normal spinel Mg2SnO4 (Fd-3m); DFT-LDA; volume 11.0 Å³ per atom
HfPtSSe3 (Pm); DFT-LDA; volume 20.8 Å³ per atom
NdOI (P4/nmm); PET-OMat-S+D3(BJ) (machine-learned potential); volume 25.0 Å³ per atom
LiSbTe2 (P-3m1); DFT (PBEsol); volume 27.4 Å³ per atom
GaAlNAs (P3m1); MACE-MPA-0 (machine-learned potential); volume 16.2 Å³ per atom
Cd6Te3S2Se (Cm); PET-OMat-S (machine-learned potential); volume 31.6 Å³ per atom
BaSrMn2O6 (P-6m2); DFT (PBEsol) (remark: not the ground state); volume 12.9 Å³ per atom
RuCoIrNiSi8 (P2/m); r2SCAN meta-GGA; volume 13.8 Å³ per atom
GaAlPSb (R3m); SevenNet-0 (machine-learned potential); volume 25.3 Å³ per atom
Co2NiPtSi8 (I4/mmm); DFT (PBEsol); volume 13.4 Å³ per atom
CdZn2Te3 (P3m1); PET-OMat-S+D3(BJ) (machine-learned potential); volume 30.3 Å³ per atom
HgIn2Se4 (mercury indium selenide) (C2); r2SCAN meta-GGA; volume 29.5 Å³ per atom; vs experimental value: HgIn2Se4 (I-4): volume = 28.00 Å³/atom (diffraction)
L12 CuPt3 (Pm-3m); MEAM (force field); volume 14.4 Å³ per atom
CdHgSeTe (P3m1); PET-MAD-S 1.6 (machine-learned potential); volume 32.3 Å³ per atom
Al (aluminium) (I4/mmm); r2SCAN meta-GGA; volume 16.0 Å³ per atom; vs experimental value: Al (Fm-3m): volume = 16.41 Å³/atom (diffraction)
SnMoO5 (Pmc21); DFT (PBEsol); volume 16.2 Å³ per atom
B4P3N (P-43m); PET-OMAD-S (machine-learned potential); volume 10.0 Å³ per atom
Ni2AuIn3 (Cmmm); DFT-LDA; volume 18.0 Å³ per atom
HfWO4 (Pmn21); DFT (PBE); volume 12.2 Å³ per atom
LiAgNb2N3F3 (C2); DFT (PBEsol); volume 12.9 Å³ per atom
FeCo2Ni2 (I4/mmm); MEAM (force field); volume 11.2 Å³ per atom
CdHgSTe (R3m); Stillinger-Weber (force field); volume 29.1 Å³ per atom
In4AsSb3 (Amm2); DFT-LDA; volume 32.2 Å³ per atom
ScRu (R-3m); PET-MAD-S 1.6 (machine-learned potential); volume 16.3 Å³ per atom; vs experimental value: ScRu (Pm-3m): volume = 16.43 Å³/atom (diffraction)
TiIrO4 (Cmmm); DFT (PBEsol); volume 10.5 Å³ per atom
V2CN (P4/mmm); PET-OMAD-S (machine-learned potential); volume 8.6 Å³ per atom
ordered InP0.5As0.5 (P3m1); MACE-MPA-0+D3(BJ) (machine-learned potential); volume 27.2 Å³ per atom
BiSb5Te9 (Cm); PET-OMAD-S+D3(BJ) (machine-learned potential); volume 29.9 Å³ per atom
IrNiSi2 (Pmc21); DFT (PBE); volume 13.4 Å³ per atom
HgZnSeTe (R3m); DFT-LDA; volume 27.4 Å³ per atom
Li2AgAu5 (C222); MACE-MPA-0 (machine-learned potential); volume 17.1 Å³ per atom
Sr2H3NO6 (P-62m); PW91; volume 11.5 Å³ per atom; vs experimental value: volume = 11.20 Å³/atom (293 K, diffraction)